Calculated properties

We ran GGA-PBEsol on Sr6PtBi2 [P-62m] and found that its elastic stiffness constant C33 is 52.22 GPa, its elastic stiffness constant C44 is 17.32 GPa, its isotropic Poisson ratio (VRH) is 0.287, its longitudinal acoustic velocity (polycrystalline average) is 2.955 km s⁻¹, its v_t (polycrystal) is 1.616 km s⁻¹ and its elastic Debye temperature θ_D is 163.7 K.
Experiment gives SrRuO3 (orthorhombic distorted perovskite (GdFeO3 type), Pnma) a saturation moment per atom of 0.28 μB (high-field magnetization). We ran HSE06 on SrRuO3 (monostrontium ruthenate) [Imma] and found that its net magnetic moment μ is 0.4 μB/atom.
We ran r²SCAN+D3(BJ) on HfSn2S6 [P-31m] and found that its mean atomic volume is 23 A^3/atom.
When C substituting for N (next to 6 Hf) in Hf2ZrTiN4 [P3m1] (1 in 16) is calculated with r²SCAN, the lattice parameter a is 3.114 Å, the c-axis lattice parameter is 10.75 Å, the doped-site bond distance d_avg, averaged over the 6 nearest neighbours is 2.251 Å and the relative variation of the volume per atom is 0.492 %.
When an Al-for-vanadium substitution (Al(V)) in α-divanadium pentoxide (1/8 substitution) is calculated with GGA-PBEsol, the theoretical energy gap between occupied and unoccupied states is 0.346 eV.
We ran r²SCAN+D3(BJ) on CrTe2I [C2/m] and found that its net magnetic moment μ is 0.8 μB/atom.
We ran r²SCAN on Au3In2Bi [Cmcm] (remark: doubtful: it includes the strain energy of another functional's geometry) and found that its formation energy from the elements is -0.2 eV per atom.
When the (11-20) surface of YPdAs [P63mc] (4.3 Å film) is calculated with r²SCAN, the surface energy per unit area is 1.1 J m⁻².
We ran HSEsol on the (0001) surface of Ni3Au2In2 [R-3m] (20.0 Å film) and found that its theoretical VBM–CBM gap is 0.0 eV.
When N substituting for O (site 1 of 2) in K2Zn3O4 [C2/c] (1 in 16) is calculated with DD-PBE0, the theoretical energy gap between occupied and unoccupied states is 3.087 eV, the total magnetic moment per cell is 1 μ_B and the maximum local spin moment is 0.637 μ_B.
When CoCu5Sn6 [R-3] is calculated with r²SCAN, the mean atomic volume is 18 A^3/atom.
In the lab, undoped ZnTe (cubic, F-43m) shows a band gap of 2.26 eV (300 K). When a Ti-for-Zn substitution (Ti(Zn)) in ZnTe (zinc telluride) (1/16 substitution) is calculated with GW (G0W0 from r²SCAN) (remark: doubtful), the theoretical largest energy gap near the Fermi level is 1.502 eV.
We ran WC on the (1 1 0) surface plane of MnRhSb [F-43m] (slab thickness = 10.6 Å) and found that its N(E) within ~0.2 eV of E_F is 0.646 states/eV per atom, its near-E_F spin polarization is 4.99 % and its maximum local spin moment is 3.830 μ_B.
When Pt2AuAg8 [C2/m] is calculated with PET-OMat-S (machine-learned potential), the formation energy from the elements is 0.0 eV per atom.
When a neutral vacant Ba site (Va(Ba)) (next to 12 Ba and 2 Mg) in Ba8Mg [I4/mmm] (27-site supercell) is calculated with GGA-PBEsol, the N(E) within ~0.4 eV of E_F is 1.473 states/eV per atom.
We ran HSE03 on Br substituting for As (6-fold site) in WAs2 [C2/m] (12.5% Br) and found that its N(E) within ~0.4 eV of E_F is 0.328 states/eV per atom.
We ran r²SCAN on K2V2H3FCl4 [Fmmm] (remark: doubtful: it includes the strain energy of another functional's geometry) and found that its KVF2Cl2–KVH2Cl2 mixing energy (P4/mmm endmembers as reference) is -10.63 meV per atom.
We ran r²SCAN+D3(BJ)+SOC on Mg2La2ZnCdIn2 [P-4m2] and found that its mean atomic volume is 25 A^3/atom.
When Mg2NiSO3 [Amm2] is calculated with r²SCAN (remark: doubtful: the cell and its end members may not have kept one structure), the Mg2NiO4–Mg2NiS4 mixing energy (Cmmm endmembers as reference) is -5.753 meV per atom.
When the (11-20) surface plane of Ni3N (trinickel nitride) [P6_322] (slab thickness = 11.4 Å) is calculated with r²SCAN+rVV10, the N(E) within ~0.2 eV of E_F is 0.651 states/eV per atom.
We ran GGA-PBEsol on the (0 1 0) surface plane of InAlSe2 [Cc] (slab thickness = 4.3 Å) and found that its CBM depth below vacuum is 3.5 eV.
When a Sn-for-Al substitution (Sn(Al)) in YSc2Al [P4mm] (1/8 substitution) is calculated with r²SCAN+rVV10, the substitutional energy is -0.6 eV.
In experiments on undoped ScNbO4 (monoclinic wolframite-type, P2/c), the band gap is 4.8 eV (powder, UV-vis diffuse reflectance). When a Cd-for-Sc substitution (Cd(Sc)) in ScNbO4 (scandium orthoniobate) [C2/m] (1/6 substitution) is calculated with r²SCAN+rVV10, the theoretical largest energy gap near the Fermi level is 3.365 eV and the theoretical energy gap between occupied and unoccupied states is 0.411 eV.
We ran r²SCAN on the (10-11) surface plane of AlB2-type yttrium diboride (slab thickness = 11.4 Å) and found that its N(E) within ~0.2 eV of E_F is 0.339 states/eV per atom.
When a neutral vacant Br site (Va(Br)) (site 2 of 3) in La4Br5Cl [C2/m] (30-atom cell, chemical potentials of the pure elements) is calculated with r²SCAN+SOC (remark: doubtful: it includes the strain energy of another functional's geometry), the formation energy is 4.3 eV.
When PtCoNiCu3 [Cm] is calculated with r²SCAN, the N(E) within ~0.4 eV of E_F is 0.657 states/eV per atom, the near-E_F spin polarization is -43.67 %, the maximum local spin moment is 2.031 μ_B and the PtNi2Cu3–PtCo2Cu3 mixing energy (Amm2 endmembers as reference) is -0.088 meV per atom.
We ran HISS on the (10-10) surface plane of Mg3Y3CuZn2 [P-62m] (slab thickness = 6.4 Å) and found that its N(E) within ~0.2 eV of E_F is 0.766 states/eV per atom.
When a neutral Br vacancy (site 2 of 2) in WTlOBr4 [C2/m] (28-atom cell, from the pure elements) is calculated with HSE06 (remark: doubtful: it includes the strain energy of another functional's geometry), the formation energy is 1.9 eV.
We ran HSE06 on the (11-20) surface of MnPdS2 [R-3m] (4.7 Å film) and found that its net magnetic moment μ is 0.9 μB/atom.
When a Ga-for-Mn substitution (Ga(Mn)) in MnCo2Al [Fm-3m] (1/8 substitution) is calculated with r²SCAN, the substitutional energy is 0.2 eV.
When the (0 1 0) surface plane of MgCdHg3Te5 [Imm2] (slab thickness = 4.6 Å) is calculated with HSE06, the theoretical VBM–CBM gap is 2.2 eV.
When S substituting for P (site 3 of 4) in InAl6P4As3 [R3m] (1 in 12) is calculated with SOGGA (remark: doubtful: it includes the strain energy of another functional's geometry), the substitutional energy is 0.3 eV.